Computed values

| Formula | Space group | Case | measured | Theory | Result |
|---|---|---|---|---|---|
| Cs₄PBr | R3̄m, #166 | - | - | PBE | unit-cell edge length a 6.240 Å; unit-cell edge length c 29.00 Å |
| MoPt₂Si₃ | Pmc2₁, #26 | - | a = 3.484, b = 9.151, c = 5.482 Å (293 K, diffraction, on the paper's own axes) | r2SCAN | unit-cell edge length a 3.493 Å; b 9.205 Å; unit-cell edge length c 5.500 Å |
| low quartz (silica) | - | point defect Al_{Si}, substitution level 1/9 | - | r2SCAN | unit-cell edge length a 5.034 Å; unit-cell edge length c 5.453 Å; doped-site bond distance d_avg, averaged over the 4 nearest neighbours 1.732 Å; per-atom volume change ΔV/V0 3.634 % |
| ordered In₀.₅Ga₀.₅Sb | P3m1, #156 | point defect Sn_{In}, substitution level 1/9 | - | PBE | unit-cell edge length a 4.555 Å; unit-cell edge length c 7.457 Å; doped-site bond distance d_avg, averaged over the 4 nearest neighbours 2.880 Å; per-atom volume change ΔV/V0 0.628 % |
| 3R-molybdenum ditelluride | - | - | MoTe2 (hexagonal, P63/mmc): density = 7.7 g/cm³ (298 K) | rVV10 | unit-cell edge length a 3.605 Å; unit-cell edge length c 21.32 Å; volumetric mass density 7.293 g/cm³; average nearest-neighbor distance ⟨dNN⟩ 2.765 Å; mean layer spacing 7.106 Å |
| ScAuGe | P6₃mc, #186 | - | a = 4.308, c = 6.846 Å (diffraction) | PBE | unit-cell edge length a 4.368 Å; unit-cell edge length c 6.905 Å |
| ordered Si₀.₅Ge₀.₃₇₅Sn₀.₁₂₅ | P3m1, #156 | - | - | PBEsol | unit-cell edge length a 3.974 Å; unit-cell edge length c 13.23 Å |
| GeSb₂Se₂Te₂ | R3m, #160 | - | - | rev-vdW-DF2 | unit-cell edge length a 4.146 Å; unit-cell edge length c 40.16 Å; volumetric mass density 6.077 g/cm³; average nearest-neighbor distance ⟨dNN⟩ 2.883 Å; mean layer spacing 13.39 Å |
| HgZn7Te8 | Pm | B substituting for Zn (site 7 of 7), 7.14% B | - | PBEsol | unit-cell edge length a 7.464 Å; b 4.326 Å; unit-cell edge length c 14.24 Å; doped-site bond distance d_avg, averaged over the 4 nearest neighbours 2.390 Å; per-atom volume change ΔV/V0 -1.599 % |
| C15 TaCo₂ | Fd3̄m, #227 | point defect Zn_{Co}, substitution level 1/16 | - | PBE | unit-cell edge length a 6.745 Å; doped-site bond distance d_avg, averaged over the 6 nearest neighbours 2.408 Å; per-atom volume change ΔV/V0 0.878 % |
| InGa2Sb3 | P3m1 | S substituting for Sb (next to 3 Ga and 1 In), 1 in 12 | - | PBE | unit-cell edge length a 4.502 Å; unit-cell edge length c 10.87 Å; doped-site bond distance d_avg, averaged over the 4 nearest neighbours 2.643 Å; per-atom volume change ΔV/V0 -1.260 % |
| Sc4MgZnS8 | F-43m | - | - | PBEsol | unit-cell edge length a 10.48 Å |